Calculated properties

With HSE06@PBE, we obtain for MgZnO2 (P-6m2) (-1.5% biaxial strain in the (10-10) plane) a calculated smallest direct gap of 3.854 eV. As measured, MgZnO2 (alloy, P63mc) has a band gap of 4.5 eV (film).
Calculations on InGa<sub>3</sub>Al<sub>2</sub>N<sub>6</sub> (Cm, #8) ((001) biaxial strain, ε<sub>∥</sub> = +2%, ε<sub>⊥</sub> = 0) with DFT (PBEsol) yield a calculated smallest direct gap of 1.490 eV.
With HSE06@PBE, we obtain for MoSSe (P-3m1, #164) a calculated smallest direct gap of 2.126 eV.
Calculations on In<sub>3</sub>GaAl<sub>2</sub>N<sub>6</sub> (P3m1, #156) (uniaxially strained by +1.6% along [11-20], zero transverse strain) with RPBE yield a calculated smallest direct gap of 0.484 eV.
With hybrid DFT (HSE06), we obtain for AgTlGe2O6 (R-3) a calculated smallest direct gap of 2.064 eV.
With HSE06@PBE, we obtain for YNbO<sub>4</sub> (P-4m2, #115) a calculated smallest direct gap of 4.045 eV. In experiments on YNbO4 (C2/c), the optical gap is 4.3 eV (luminescence excitation spectrum).
With HSE06@PBE, we obtain for BaCaHfZrO<sub>6</sub> (Pmmm, #47) a calculated smallest direct gap of 5.336 eV.
With HSE06@PBE, we obtain for Ge<sub>5</sub>SiN<sub>8</sub> (Pm, #6) a calculated smallest direct gap of 3.567 eV.
With HSE06@PBE, we obtain for W<sub>2</sub>Mo<sub>2</sub>Se<sub>5</sub>Te<sub>3</sub> (P3m1, #156) ([11-20]–[1-100] shear strain: +3.6%) a calculated smallest direct gap of 1.604 eV.
Calculations on SnHf<sub>3</sub>O<sub>8</sub> (P3m1, #156) with DFT (LDA) yield a calculated smallest direct gap of 3.768 eV.
With DFT (PBEsol), we obtain for Y4Sc2InGaN8 (Cm) a calculated smallest direct gap of 0.838 eV.
Calculations on ZnSiO<sub>3</sub> (C2/m, #12) (under biaxial strain of -1.6% in the (010) plane) with DFT (PBE) yield a calculated smallest direct gap of 2.907 eV.
Calculations on Cd3ZnSe4 (P3m1) (+3% shear strain between [11-20] and [1-100]) with DFT (PBE) yield a calculated smallest direct gap of 0.497 eV.
With hybrid DFT (HSE06), we obtain for Mg2AsBr (R3m) a calculated smallest direct gap of 0.821 eV.
With DFT (PBEsol), we obtain for monoclinic HfO2 (P21/c) (+3% biaxial strain in the (001) plane) a calculated smallest direct gap of 3.949 eV. As measured, unstrained HfO2 (monoclinic, P21/c) has a smallest direct gap of 5.61 eV (powder, 300 K, diffuse reflectance).
Calculations on LiH (Fm-3m, #225) ([110]–[001] shear strain: +3.6%) with HSE06@PBE yield a calculated smallest direct gap of 3.966 eV.
With hybrid DFT (HSE06), we obtain for In2Ga3AlAs6 (Cm) (+1.5% biaxial strain in the (001) plane, other dimensions held) a calculated smallest direct gap of 0.811 eV.
Calculations on Li<sub>6</sub>F<sub>5</sub>Br (P2/m, #10) (under an applied pressure of 4 GPa) with GLLB-SC yield a calculated smallest direct gap of 6.436 eV.
Calculations on Mg2CdZnO4 (P3m1) (at 3 GPa) with DFT (LDA) yield a calculated smallest direct gap of 0.977 eV.
Calculations on Si<sub>3</sub>Ge<sub>3</sub>N<sub>8</sub> (R3, #146) ([0001] axis strained uniaxially by +3%) with PBE+D3(BJ) yield a calculated smallest direct gap of 2.740 eV.
With HSE06@PBE, we obtain for Zn<sub>2</sub>GeSiN<sub>4</sub> (P2<sub>1</sub>, #4) (under biaxial strain of +0.5% in the (001) plane) a calculated smallest direct gap of 4.285 eV.
With DFT (PBE), we obtain for Y<sub>2</sub>Sc<sub>3</sub>N<sub>5</sub> (I4/mmm, #139) (remark: doubtful: the gap is so narrow that the bands may be crossed or inverted) a calculated smallest direct gap of 0.132 eV.
Calculations on CdSnS2 (R3m) (+1.5% uniaxial strain along [1-100]) with GW (G0W0@PBE) yield a calculated smallest direct gap of 1.292 eV.
Calculations on Ge<sub>9</sub>Si (R3m, #160) with HSEsol yield a calculated smallest direct gap of 0.996 eV.
Calculations on Al<sub>3</sub>B<sub>5</sub>N<sub>8</sub> (Pmm2, #25) (under an applied pressure of 0.5 GPa) with rev-vdW-DF2 yield a calculated smallest direct gap of 3.514 eV.
Calculations on GeCO<sub>4</sub> (F-43m, #216) with DFT (r2SCAN) yield a calculated smallest direct gap of 3.793 eV.
Calculations on SiC (P-6m2) (-2% uniaxial strain along [1-100]) with LAK yield a calculated smallest direct gap of 2.487 eV. When unstrained SiC (cubic, F-43m) is measured, the smallest direct gap is 6.0 eV (300 K).
Calculations on YScIn<sub>2</sub>Al<sub>2</sub>N<sub>6</sub> (P3m1, #156) ([0001] axis strained uniaxially by +1%) with DFT (PBEsol) yield a calculated smallest direct gap of 1.789 eV.
Calculations on Mo<sub>2</sub>SSe<sub>3</sub> (Imm2, #44) ((010) biaxial strain, ε<sub>∥</sub> = +2%, ε<sub>⊥</sub> = 0) with r²SCAN+D3(BJ) yield a calculated smallest direct gap of 1.019 eV.
With optB88-vdW, we obtain for Pb<sub>2</sub>HfZrO<sub>6</sub> (P4/mmm, #123) a calculated smallest direct gap of 2.449 eV.
With DFT (PBE), we obtain for GeSiO<sub>4</sub> (Cm, #8) (under biaxial strain of -1% in the (100) plane) a calculated smallest direct gap of 4.380 eV.
With PBE+D3(BJ), we obtain for 2H-AgGaO<sub>2</sub> (under biaxial strain of -1.2% in the (0001) plane) a calculated smallest direct gap of 1.628 eV. Experimentally, unstrained AgGaO2 (Pna21) has a band gap of 2.19 eV (powder).